Simulation summary

rhombohedral BiBa$_{2}$SbO$_{6}$, (0001) biaxial strain, ε = -0.5% by HSE => onset of the high-absorption region (α ≥ 10/μm) 4.000 eV, 589 nm reflectivity 13.21 %, index of refraction n for 589 nm light 2.142, k (589 nm) 0.000, index of refraction n for 193 nm light 1.957, k (193 nm) 0.824
AlCoNbLi (space group F$\bar{4}$3m), [110] axis strained uniaxially by -0.8% by r²SCAN => onset of the high-absorption region (α ≥ 10/μm) 1.427 eV, 589 nm reflectivity 68.12 %, index of refraction n for 589 nm light 6.926, k (589 nm) 4.907, index of refraction n for 193 nm light 2.054, k (193 nm) 1.940
Sr$_{2}$Cs$_{4}$Cl$_{4}$IBr$_{3}$ (space group Amm2) by DD-RSH-CAM => onset of the high-absorption region (α ≥ 10/μm) 7.912 eV, index of refraction n for 193 nm light 1.784
Hg$_{4}$Se$_{3}$S (space group P$\bar{1}$) by HSE06+D3(BJ) => onset of the high-absorption region (α ≥ 10/μm) 3.130 eV, index of refraction n for 589 nm light 3.052, k (589 nm) 0.002, index of refraction n for 193 nm light 1.456, k (193 nm) 2.166
Cu$_{2}$BeGeS$_{4}$ (space group I$\bar{4}$), (001) biaxial strain, ε = -1.5% by LAK => onset of the high-absorption region (α ≥ 10/μm) 2.305 eV, 589 nm reflectivity 27.36 %, index of refraction n for 589 nm light 3.189, k (589 nm) 0.107, index of refraction n for 193 nm light 2.336, k (193 nm) 1.325
TaCsAs$_{2}$O$_{8}$ (space group C2/m) by r²SCAN => onset of the high-absorption region (α ≥ 10/μm) 4.631 eV, 589 nm reflectivity 8.547 %, index of refraction n for 589 nm light 1.826, k (589 nm) 0.000, index of refraction n for 193 nm light 1.804
AlGa$_{4}$In$_{3}$P$_{8}$ (space group Pm) by TASK => onset of the high-absorption region (α ≥ 10/μm) 3.335 eV, 589 nm reflectivity 25.34 %, index of refraction n for 589 nm light 3.027, k (589 nm) 0.015, index of refraction n for 193 nm light 2.099, k (193 nm) 2.796
RhCoAgF$_{6}$ (space group P312) by HSE => onset of the high-absorption region (α ≥ 10/μm) 3.921 eV, 589 nm reflectivity 7.071 %, index of refraction n for 589 nm light 1.724, k (589 nm) 0.000, index of refraction n for 193 nm light 1.603, k (193 nm) 0.097
Nb$_{3}$TaK$_{4}$N$_{8}$ (space group P$\bar{4}$) by TASK => onset of the high-absorption region (α ≥ 10/μm) 3.260 eV, 589 nm reflectivity 17.64 %, index of refraction n for 589 nm light 2.448, k (589 nm) 0.000, index of refraction n for 193 nm light 2.013, k (193 nm) 0.799
Al4B2N2As3P (space group P1), at 5 GPa by evGW0@r²SCAN => onset of the high-absorption region (α ≥ 10/μm) 3.283 eV, 589 nm reflectivity 25.60 %, index of refraction n for 589 nm light 3.047, k (589 nm) 0.053, index of refraction n for 193 nm light 2.813, k (193 nm) 2.629
trigonal Se, [11$\bar{2}$0]–[0001] shear strain: +3% by HSE06+D3 => onset of the high-absorption region (α ≥ 10/μm) 2.624 eV, 589 nm reflectivity 24.33 %, index of refraction n for 589 nm light 2.947, k (589 nm) 0.001, index of refraction n for 193 nm light 1.896, k (193 nm) 0.964; vs measured: unstrained Se (P3121): refractive index 3 (at 589 nm, in the basal plane, uniaxial form)
AuS$_{2}$Cl (space group C222$_{1}$), under uniaxial strain of +1% in the [100] direction, other dimensions fixed by HSE06+D3 => onset of the high-absorption region (α ≥ 10/μm) 1.988 eV, 589 nm reflectivity 37.16 %, index of refraction n for 589 nm light 3.914, k (589 nm) 0.875, index of refraction n for 193 nm light 2.153, k (193 nm) 0.819
Ti2PtNiSi2 (space group R3m), -1.2% uniaxial strain along [11-20] by GGA-PBEsol => onset of the high-absorption region (α ≥ 10/μm) 1.472 eV, 589 nm reflectivity 57.75 %, index of refraction n for 589 nm light 5.509, k (589 nm) 3.129, index of refraction n for 193 nm light 1.750, k (193 nm) 2.515
Sr2Li2STeF2 (space group P4mm) by B3LYP => onset of the high-absorption region (α ≥ 10/μm) 5.127 eV, 589 nm reflectivity 11.58 %, index of refraction n for 589 nm light 2.031, k (589 nm) 0.000, index of refraction n for 193 nm light 2.769, k (193 nm) 1.624
As$_{2}$O$_{3}$ (space group P6$_{3}$mc), under an applied pressure of 12 GPa by B1WC => onset of the high-absorption region (α ≥ 10/μm) 3.391 eV, 589 nm reflectivity 24.53 %, index of refraction n for 589 nm light 2.962, k (589 nm) 0.000, index of refraction n for 193 nm light 2.779, k (193 nm) 1.723; vs measured: As2O3 (Fd-3m) at ambient pressure: refractive index 1.748 (powder, at 589 nm, grain immersion)
Na2HCl (space group P4/mmm) by r²SCANh => onset of the high-absorption region (α ≥ 10/μm) 5.422 eV, 589 nm reflectivity 5.690 %, index of refraction n for 589 nm light 1.627, k (589 nm) 0.000, index of refraction n for 193 nm light 2.003, k (193 nm) 0.891
Zn2In2As2SeS (space group Pm), +2.25% shear strain between [100] and [010] by PBE0 => onset of the high-absorption region (α ≥ 10/μm) 3.201 eV, 589 nm reflectivity 24.17 %, index of refraction n for 589 nm light 2.930, k (589 nm) 0.103, index of refraction n for 193 nm light 2.498, k (193 nm) 2.530
Pt$_{2}$HfSe$_{6}$ (space group C2/m) by rev-vdW-DF2 => onset of the high-absorption region (α ≥ 10/μm) 1.020 eV, 589 nm reflectivity 45.27 %, index of refraction n for 589 nm light 4.042, index of refraction n for 193 nm light 1.957, k (193 nm) 1.871
KAsN$_{2}$ (space group Fd$\bar{3}$m) by GGA-PBEsol => onset of the high-absorption region (α ≥ 10/μm) 2.656 eV, 589 nm reflectivity 18.43 %, index of refraction n for 589 nm light 2.488, k (589 nm) 0.189, index of refraction n for 193 nm light 2.181, k (193 nm) 0.850
TlSnAgS$_{3}$ (space group Cmcm), (001) biaxial strain, ε = -1.6% by GGA-PBEsol => onset of the high-absorption region (α ≥ 10/μm) 1.352 eV, 589 nm reflectivity 46.89 %, index of refraction n for 589 nm light 4.617, index of refraction n for 193 nm light 1.370, k (193 nm) 1.961
GaAuSe$_{2}$ (space group P4$_{2}$/m) by HSE => onset of the high-absorption region (α ≥ 10/μm) 4.072 eV, 589 nm reflectivity 14.35 %, index of refraction n for 589 nm light 2.219, k (589 nm) 0.000, index of refraction n for 193 nm light 2.371, k (193 nm) 1.441
Pb$_{5}$Sn$_{3}$O$_{8}$ (space group I4mm) by r²SCAN (remark: doubtful) => onset of the high-absorption region (α ≥ 10/μm) 3.010 eV
AlIn$_{4}$P$_{4}$Sb (space group Imm2) by MS0 => onset of the high-absorption region (α ≥ 10/μm) 2.309 eV, 589 nm reflectivity 31.99 %, index of refraction n for 589 nm light 3.567, k (589 nm) 0.348, index of refraction n for 193 nm light 1.318, k (193 nm) 2.447
gurimite (V$_{2}$Ba$_{3}$O$_{8}$), under uniaxial strain of +1% in the [1$\bar{1}$00] direction, other dimensions fixed by HSE => onset of the high-absorption region (α ≥ 10/μm) 5.507 eV, 589 nm reflectivity 10.90 %, index of refraction n for 589 nm light 1.986, k (589 nm) 0.000, index of refraction n for 193 nm light 2.113, k (193 nm) 0.487
cubic NbKO$_{3}$, [001] axis strained uniaxially by +0.5% by r²SCAN => onset of the high-absorption region (α ≥ 10/μm) 2.813 eV, 589 nm reflectivity 20.21 %, index of refraction n for 589 nm light 2.634, k (589 nm) 0.000, index of refraction n for 193 nm light 1.520; vs measured: unstrained NbKO3 (Amm2): refractive index 2.33 (at 633 nm)
CoCu$_{2}$I$_{4}$ (space group Fmm2), (001) biaxial strain, ε = +1.5% by GGA-PBEsol => onset of the high-absorption region (α ≥ 10/μm) 0.807 eV, 589 nm reflectivity 13.77 %, index of refraction n for 589 nm light 1.997, k (589 nm) 0.530, index of refraction n for 193 nm light 2.498, k (193 nm) 1.389
Cs2AgSbF6 (space group Fm-3m), on the lattice of Cs2KSbF6 by GGA-PBEsol => onset of the high-absorption region (α ≥ 10/μm) 2.792 eV, 589 nm reflectivity 10.71 %, index of refraction n for 589 nm light 1.973, k (589 nm) 0.000, index of refraction n for 193 nm light 1.620, k (193 nm) 0.215
HgMoO4 (space group P2/c) by r²SCAN => onset of the high-absorption region (α ≥ 10/μm) 2.789 eV, index of refraction n for 589 nm light 2.931, k (589 nm) 0.021, index of refraction n for 193 nm light 1.667, k (193 nm) 1.124
alpha-SnSe (space group Pnma), [100]–[010] shear strain: +1.2% by DD-RSH-CAM => onset of the high-absorption region (α ≥ 10/μm) 1.618 eV, 589 nm reflectivity 47.56 %, index of refraction n for 589 nm light 4.910, k (589 nm) 1.588, index of refraction n for 193 nm light 1.015, k (193 nm) 2.335; vs measured: unstrained SnSe (Pnma): refractive index 3.8 (at 589 nm)
InCd$_{2}$NaS$_{4}$ (space group Cm), using the AgCd$_{2}$InS$_{4}$ cell parameters by HSE => onset of the high-absorption region (α ≥ 10/μm) 3.780 eV, 589 nm reflectivity 15.65 %, index of refraction n for 589 nm light 2.309, k (589 nm) 0.000, index of refraction n for 193 nm light 2.389, k (193 nm) 1.148
CS$_{2}$ (space group Cmce), (001) biaxial strain, ε = -1.6% by rVV10 => onset of the high-absorption region (α ≥ 10/μm) 2.890 eV, 589 nm reflectivity 21.74 %, index of refraction n for 589 nm light 2.747, k (589 nm) 0.000, index of refraction n for 193 nm light 1.753, k (193 nm) 0.270
CdMnS$_{2}$ (space group P$\bar{4}$m2) by HSE (remark: not the ground state) => onset of the high-absorption region (α ≥ 10/μm) 3.639 eV, 589 nm reflectivity 20.56 %, index of refraction n for 589 nm light 2.659, k (589 nm) 0.005, index of refraction n for 193 nm light 2.233, k (193 nm) 1.472